{"compound": "InF3", "space_group": "R-3c", "system": "on the r2SCAN structure", "method": "QSGW with the vertex", "calculated E_g [eV]": 9.8, "observed": "band gap 8.2 eV"}
{"compound": "Ba4Ga4Se12Sn", "space_group": "P-421c", "method": "HSEsol", "calculated E_g [eV]": 2.4, "observed": "band gap 2.16 eV (tetragonal)"}
{"compound": "RbCu2VS4", "space_group": "Ama2", "method": "revPBE+D3", "calculated E_g [eV]": 1.1, "observed": "band gap 1.45 eV (optical measurement)"}
{"compound": "Cr2Se4Zn", "space_group": "Fd-3m", "system": "based on the r2SCAN crystal structure", "method": "r²SCAN0", "calculated E_g [eV]": 2.2, "observed": "band gap 1.3 eV (295 K, optical)"}
{"compound": "orthorhombic LaInO3", "space_group": "Pnma", "method": "HSE06", "calculated E_g [eV]": 4.3}
{"compound": "In3Ru", "space_group": "P42/mnm", "system": "based on the r2SCAN crystal structure", "method": "an optimally tuned hybrid with spin-orbit coupling", "calculated E_g [eV]": 0.4}
{"compound": "P2S8Zn3", "space_group": "P-4n2", "system": "based on the r2SCAN crystal structure", "method": "HISS", "calculated E_g [eV]": 4.0, "observed": "band gap 3.12 eV (optical)"}
{"compound": "perovskite KO3Ta", "system": "based on the r2SCAN crystal structure", "method": "QSGW", "calculated E_g [eV]": 5.0, "observed": "band gap 3.4 eV"}